DFT results

When Hf2Si (I4/mcm) is calculated with HSE06, the average volume per atom is 18.7 Å³/atom.
We ran r2SCAN on cadmium monoxide (R3m) and found that its average volume per atom is 16.5 Å³/atom. Measurements on CdO (Fm-3m) find a volume of 12.94 Å³/atom (diffraction).
We ran PBEsol on Bi2 Mg1 O6 (P42/mnm) (-1% isotropic strain within the (001) plane) (remark: doubtful) and found that its lowest optical phonon frequency at Γ (imaginary shown as negative) is 59.83 cm^-1.
When Cr2 Fe1 Mo1 (R-3m) is calculated with PBEsol, the calculated energy band gap is 0.00 eV.
When vanadium diantimonide (I4/mcm) is calculated with HSEsol (remark: without LO-TO splitting), the maximum zone-center phonon frequency (no LO-TO splitting) is 274 cm^-1.
We ran PBEsol+D3(BJ) on BiInS3 (Cmc21) and found that its average volume per atom is 25.1 Å³/atom.
When Cu1 Ni2 Pd1 Sc4 (R-3m) (-0.5% isotropic strain within the (10-10) plane) is calculated with HSE06, the average volume per atom is 16.6 Å³/atom.
We ran r2SCAN on ordered AlP0.5As0.5 (Pmc21) (+0.5% uniaxial deformation along [100]) and found that its strain energy E_s is 0.218 meV per atom and its uniaxial stress σ (positive in tension) is 0.639 GPa.
We ran PBEsol on vanadium metal (Im-3m) and found that its near-Fermi-level density of states (DOS, window half-width ≈ 0.4 eV) is 1.634 states/eV per atom, its ħω_p (directional average) is 8.414 eV and its (ρλ)_avg over directions is 3.380 10⁻¹⁶ Ω m². In experiments on it, the plasma energy is 5.2 eV.
We ran PBEsol on ordered Mg0.4Zn0.6O (I-4m2) and found that its E_form is -1.96 eV/atom.
We ran PBEsol on Mg1 Mo1 N2 (P63/mmc) (+1.5% isotropic strain within the (10-10) plane) and found that its strain energy E_s is 7.502 meV per atom and its average in-plane normal stress (+ tensile, − compressive) is 8.161 GPa.
We ran rVV10 on Pb2 S3 Se3 Ti1 (P3m1) (same cell size and shape as TiSn2S3Se3) and found that its near-Fermi-level density of states (DOS, window half-width ≈ 0.2 eV) is 0.464 states/eV per atom.